Computed values

Zr-Co-Zn compound ZrCoZn (space group Cmcm), +0.8% uniaxial strain along [001] by GGA-PBEsol (remark: without LO-TO splitting) → top optical phonon 260 cm⁻¹
Co1 Fe2 Ru1 Si4 Sr2 (space group C222) by r2SCAN meta-GGA (remark: without LO-TO splitting) → top optical phonon 425 cm⁻¹
Ag2 Hg1 S3 Se1 Sn1 (space group Cm), +2% uniaxial strain along [010], other dimensions held by r2SCAN meta-GGA (remark: without LO-TO splitting) → top optical phonon 321 cm⁻¹
titanium molybdenum tungsten carbide (Ti4MoWC4) (space group Pm), +0.75% biaxial strain in the (001) plane by PET-MAD-S 1.6 (machine-learned potential) (remark: without LO-TO splitting) → top optical phonon 657 cm⁻¹
C1 Si6 Sn1 (space group P-42m) by PET-OMAD-S (machine-learned potential) (remark: without LO-TO splitting) → top optical phonon 577 cm⁻¹
As1 In6 N1 P4 (space group P3m1), at 1 GPa by optPBE-vdW (remark: without LO-TO splitting) → top optical phonon 467 cm⁻¹
Pb1 S6 Si2 Sn1 (space group P312) by rVV10 (remark: without LO-TO splitting) → top optical phonon 520 cm⁻¹
Al2 B3 N5 (space group Imm2), at 3 GPa by r2SCAN meta-GGA (remark: without LO-TO splitting) → top optical phonon 1076 cm⁻¹
sodium copper vanadium selenide (NaCu2VSe4) (space group P-42m) by HISS+SOC (remark: without LO-TO splitting) → top optical phonon 378 cm⁻¹
scandium antimonide (ScSb2) (space group I4/mcm) by MACE-MPA-0 (machine-learned potential) (remark: without LO-TO splitting) → top optical phonon 231 cm⁻¹
C1 Se2 (space group Pa-3) by rev-vdW-DF2 (remark: without LO-TO splitting) → top optical phonon 1239 cm⁻¹
potassium niobium oxide (K3NbO4) (space group I4/mmm) by optB88-vdW (remark: without LO-TO splitting) → top optical phonon 737 cm⁻¹
Sn3Se2I2 (space group C2/m), on the lattice of Sn3S2I2 by rVV10 (remark: without LO-TO splitting) → top optical phonon 155 cm⁻¹
CsCl-type NiMn, +0.8% uniaxial strain along [110] by HSE06 hybrid DFT (remark: without LO-TO splitting) → top optical phonon 258 cm⁻¹
tungsten nitride (W2N) (space group P63/mmc), +4.5% biaxial strain in the (10-10) plane, other dimensions held by r2SCAN meta-GGA (remark: without LO-TO splitting) → top optical phonon 457 cm⁻¹
vanadium boride (VB2) (space group R-3m) by HSE06 hybrid DFT (remark: without LO-TO splitting) → top optical phonon 1000 cm⁻¹
magnesium zinc oxide (MgZn5O6) (space group P-3m1), -0.5% uniaxial strain along [0001] by GGA-PBEsol (remark: without LO-TO splitting) → top optical phonon 592 cm⁻¹
hafnium tantalum nickel silicide (HfTaNi4Si4) (space group Cmmm) by HSE06 hybrid DFT (remark: without LO-TO splitting) → top optical phonon 537 cm⁻¹
Hg3 S1 Se1 Te1 (space group Imm2) by Stillinger-Weber (force field) (remark: without LO-TO splitting) → top optical phonon 333 cm⁻¹
stannite Cu2ZnSnS4, +2.25% uniaxial strain along [100] by N12 (remark: without LO-TO splitting) → top optical phonon 347 cm⁻¹ [measured: unstrained Cu2ZnSnS4 (I-4): highest zone-centre phonon 352 cm⁻¹ (single crystal, polarised Raman scattering)]
As1 Cu1 Ga2 S2 (space group I-4m2), +2% uniaxial strain along [100], other dimensions held by r2SCAN meta-GGA (remark: without LO-TO splitting) → top optical phonon 340 cm⁻¹
skutterudite IrSb3, -2.4% biaxial strain in the (111) plane by r2SCAN meta-GGA (remark: without LO-TO splitting) → top optical phonon 224 cm⁻¹
indium gallium aluminum arsenide (In3Ga2Al2As7) (space group R3m) by r2SCAN meta-GGA (remark: without LO-TO splitting) → top optical phonon 376 cm⁻¹
Hf-Pd compound Hf4Pd (space group I4/mmm) by PET-MAD-S 1.6 (machine-learned potential) (remark: without LO-TO splitting) → top optical phonon 144 cm⁻¹
Al5 As2 Sb3 (space group Imm2) by r2SCAN meta-GGA (remark: without LO-TO splitting) → top optical phonon 349 cm⁻¹
Cd3 S2 Se2 Zn1 (space group R3m) by Stillinger-Weber (force field) (remark: without LO-TO splitting) → top optical phonon 419 cm⁻¹
Ge2 Si2 Ti1 Zr1 (space group C2/m) by GGA-PBEsol (remark: without LO-TO splitting) → top optical phonon 294 cm⁻¹
calcium silver antimonide (CaAg4Sb2) (space group R-3m) by GGA-PBEsol (remark: without LO-TO splitting) → top optical phonon 167 cm⁻¹
wurtzite BeTe (space group P63mc), at 1 GPa by GFN1-xTB (tight binding) (remark: without LO-TO splitting) → top optical phonon 662 cm⁻¹ [measured: BeTe (F-43m): highest zone-centre phonon 461 cm⁻¹ (film, Raman scattering)]
calcium rhodium oxide (CaRh2O6) (space group P-31m) by MACE-MPA-0 (machine-learned potential) (remark: without LO-TO splitting) → top optical phonon 572 cm⁻¹
MgCdSe2 (space group Pmc21) by r2SCAN meta-GGA (remark: without LO-TO splitting) → top optical phonon 287 cm⁻¹
Si1 Te2 (space group Ibam) by rVV10 (remark: without LO-TO splitting) → top optical phonon 380 cm⁻¹